First-principles data

crystal & symmetry & system & functional & remark & result & experiment \\
\hline
magnesium iron nickel carbide MgFeNi₂C & P4/mmm & - & DFT (r2SCAN) & doubtful & enthalpy of formation 0.0 eV atom⁻¹ & - \\
Cd₃Be₂S₃Se₂ & R3m & - & DFT (PBEsol) & - & B0 62 GPa & - \\
PbSi₃Ge₄ & P3m1 & - & DFT (r2SCAN) & metallic, and in good metals electrons carry most of the heat; the lattice part leaves out scattering by electrons, so may be too high & lowest ω_opt(Γ) (< 0 if imaginary) 36.78 cm-1; average lattice thermal conductivity at 300 K 12.90 W/m-K; lattice thermal conductivity κ⊥ (normal to c) at 300 K 17.07 W/m-K; κl,avg (300 K, no isotope scattering) 14.29 W/m-K & - \\
Ni6InSb & P-6m2 & - & DFT (PBEsol) & - & elastic stiffness constant C33 328.1 GPa; elastic stiffness constant C44 57.06 GPa; Voigt-Reuss-Hill Poisson ratio ν_VRH 0.329; speed of sound (longitudinal, polycrystalline) 5.371 km/s; transverse elastic wave velocity in the polycrystal 2.714 km/s; ΘD (elastic) 391.3 K & - \\
HgNa₂Br₂I₂ & P1 & - & HSE03+SOC & - & lowest ω_opt(Γ) (< 0 if imaginary) 26.72 cm-1 & - \\
zirconium manganese oxide ZrMn₂O₆ & P3̄1m & under 7.5 GPa & DFT (r2SCAN) & not the ground state & volume 10 Å^3/atom & - \\
cobalt nickel indium antimonide CoNi₂InSb & P3m1 & - & DFT (PBEsol) & - & calculated Eg 0.0 eV & - \\
Li2CdSiSe2Te2 & Fmm2 & - & r2SCAN+D3(BJ) & - & static k value 9 & - \\
PbSnGeCSi₈ & P1 & - & HISS & doubtful & calculated Eg 0.5 eV & - \\
CuGdOSe & P4/nmm & uniaxial [100] strain of +2.25% & HLE17 & - & calculated Eg 0.5 eV & - \\
Ti-Al compound TiAl₆ & C2/m & - & hybrid DFT (HSE06) & - & calculated Eg 0.0 eV & - \\
cadmium tungsten nitride Cd₃WN₄ & I4̄2m & - & hybrid DFT (HSE06) & - & calculated Eg 2.0 eV & - \\
SnHf₂S₄Se₂ & Cm & - & r2SCAN+rVV10+SOC & - & formation energy referenced to the Cm phases of Sn₃S₄Se₂ and Hf₃S₄Se₂ 44.28 meV per atom & - \\
AuC₄N₃ & Ima2 & - & HSE06+D3 & - & frequency of the highest optical mode at Γ in the computed cell 2416 cm-1 & - \\
lead mercury sulfide Pb₄HgS₅ & I4 & - & MACE-MPA-0 (machine-learned potential) & - & lowest ω_opt(Γ) (< 0 if imaginary) -69.00 cm-1 & - \\
CrRu2Pb & R-3m & - & DFT (r2SCAN) & - & volume 16 Å^3/atom & - \\
MoSi2-type Ni₂Ta & - & - & hybrid DFT (HSE06) & - & DOS within ~0.4 eV of EF 0.300 states/eV per atom; frequency of the highest optical mode at Γ in the computed cell 265.5 cm-1 & - \\
Sc-Cu-Ag compound Sc₂CuAg & P4/mmm & - & DFT (PBEsol) & - & mass density 6.004 g cm⁻³; average distance from each atom to its closest neighbor 2.863 Å; avg. distance from Ag to its 8 NNs 2.863 Å; avg. distance from Cu to its 8 NNs 2.863 Å & - \\
Ba2CrSbO6 & Fm-3m & - & DFT (PBEsol) & - & lowest ω_opt(Γ) (< 0 if imaginary) 42.62 cm-1 & - \\
calcium nickel oxide CaNi₄O₈ & R3̄m & - & DFT-LDA & - & DOS within ~0.4 eV of EF 0.614 states/eV per atom; spin polarization around the Fermi energy 29.99 %; maximum local spin moment 1.173 μB & - \\
Ga₃AlN₃P & Cm & - & hybrid DFT (HSE06) & - & volume 13 Å^3/atom & - \\
copper titanium telluride Cu₄TiTe₄ & I4̄2m & - & DFT-LDA & doubtful: it includes the strain energy of another functional's geometry & enthalpy of formation -0.3 eV atom⁻¹ & - \\
potassium sodium zinc selenide K₃NaZn₂Se₄ & Cm & - & PET-MAD-S 1.6 (machine-learned potential) & - & G_VRH 8.94 GPa; modulus of elasticity (Hill average) 23.90 GPa; Voigt-Reuss-Hill Poisson ratio ν_VRH 0.337; speed of sound (longitudinal, polycrystalline) 3.237 km/s; transverse elastic wave velocity in the polycrystal 1.605 km/s; ΘD (elastic) 176.4 K & - \\
PdTl₂Cl₃Br & Amm2 & - & DFT (r2SCAN) & - & volume 32 Å^3/atom & - \\
scandium indium gallium nitride ScIn₃Ga₂N₆ & P3m1 & - & DFT (r2SCAN) & without LO-TO splitting & top zone-centre optical mode 696 cm-1 & - \\
ZnY4Se7 & Cm & - & mBEEF & doubtful: it includes the strain energy of another functional's geometry & enthalpy of formation -1.8 eV atom⁻¹ & - \\
Nb-V-Cr-Mn compound Nb₄VCrMn₆ & I4/mmm & - & hybrid DFT (HSE06) & - & DOS within ~0.4 eV of EF 0.388 states/eV per atom; frequency of the highest optical mode at Γ in the computed cell 330.4 cm-1 & - \\
SnRb₂Cl₂I₄ & C2/m & - & DFT (r2SCAN) & - & volume 39 Å^3/atom & - \\
IrPd & P-6m2 & - & DFT (r2SCAN) & - & elastic stiffness constant C13 198.3 GPa; elastic stiffness constant C33 392.9 GPa; elastic stiffness constant C44 48.75 GPa; Voigt-Reuss-Hill Poisson ratio ν_VRH 0.371; speed of sound (longitudinal, polycrystalline) 4.734 km/s; transverse elastic wave velocity in the polycrystal 2.142 km/s & - \\
K2NaGaI4 & P2/m & - & DFT-LDA & - & calculated Eg 2.9 eV & - \\
rutile HfO₂ & - & +1% (001) biaxial strain & LAK & - & volume 13 Å^3/atom & unstrained HfO2 (P21/c): volume 11.53 Å³/atom (diffraction) \\
Hf₂ZrS₃Se₃ & P3m1 & using the ZrPt₂S₃Se₃ cell parameters & HSE06+D3(BJ) & - & calculated Eg 0.2 eV & - \\